Simulation summary

Bi₆SeS₅Te₃ in Cm
functional: DFT-LDA
computed band gap: 1.07 eV

MnCo2Ge in Cmmm
functional: DFT (PBEsol)
computed band gap: 0.00 eV
measured: MnCo2Ge (L21 Heusler, Fm-3m): band gap 0 eV (metallic, no gap)

HfNbS₂Te₂ in Cm
functional: r2SCAN+rVV10
computed band gap: 0.00 eV

KCN in Cc, (010) surface, 4.4 Å film
functional: HSE12
computed band gap: 7.37 eV

(100)-oriented ordered PtGe₀.₅Sn₀.₅ surface in Pmmn, 6.0 Å film
functional: DFT (PBEsol)
computed band gap: 0.00 eV

(001)-oriented wolframite-type FeVO₄ surface, 9.5 Å film
functional: HISS
remark: not the ground state
computed band gap: 3.30 eV
measured: bulk FeVO4 (P-1): optical gap 2.1 eV

Mn₂NiO₈ in P-3, freestanding sheet, 2 layers
functional: hybrid DFT (HSE06)
computed band gap: 2.02 eV

ordered Rb₀.₂K₀.₈F, (110) thin film, about 11 Å thick ({321} on the underlying cubic axes), with Tl for the outermost K
functional: hybrid DFT (HSE06)
computed band gap: 5.91 eV

Pd5Ag2 in C2/c, (110) surface, 9.0 Å film
functional: DFT-LDA
computed band gap: 0.00 eV

(11-20)-oriented Zr₂S surface in P-3m1, 3.5 Å film
functional: hybrid DFT (HSE06)
computed band gap: 0.00 eV

Rb₂KOCl in Cmcm
functional: hybrid DFT (HSE06)
computed band gap: 2.35 eV

In₂HfSiO₇ in Cm
functional: DFT (r2SCAN)
computed band gap: 3.36 eV

(11-20)-oriented MgBe₂P₂ surface in P-3m1, 7.3 Å film
functional: hybrid DFT (HSE06)
computed band gap: 1.96 eV

(010)-oriented NbCoAl surface in Pnma, 3.9 Å film
functional: hybrid DFT (HSE06)
computed band gap: 0.00 eV

NbWSnS₆ in Cm
functional: rVV10
computed band gap: 0.00 eV

Mn₂Fe₃Al₄ in P-3m1
functional: DFT (PBEsol)
computed band gap: 0.00 eV

Ti2N in P-31m, (10-10) surface, 11.8 Å film
functional: DFT (PBEsol)
computed band gap: 0.00 eV

Ra₂TlTaO₆ in Fm-3m
functional: r2SCAN+D3(BJ)
computed band gap: 2.70 eV

Sc4AsSe4 in I4/m
functional: DFT (PBEsol)
computed band gap: 0.00 eV

Ru₂BiO₆ in P-31m
functional: PBEsol+DMFT
computed band gap: 0.00 eV

SrPuO4 in R-3m, (11-20) surface, 7.8 Å film
functional: DFT (r2SCAN)
computed band gap: 0.29 eV

VCo₃Ni₂ in C2/m
functional: DFT (PBEsol)
remark: doubtful
computed band gap: 0.00 eV

ZnPo in F-43m, (110) surface, 6.7 Å film
functional: DFT (PBEsol)
computed band gap: 1.05 eV

(10-10)-oriented CsKNaP surface in P-3m1, 13.5 Å film
functional: DFT (r2SCAN)
remark: doubtful: the gap is so narrow that the bands may be crossed or inverted
computed band gap: 0.13 eV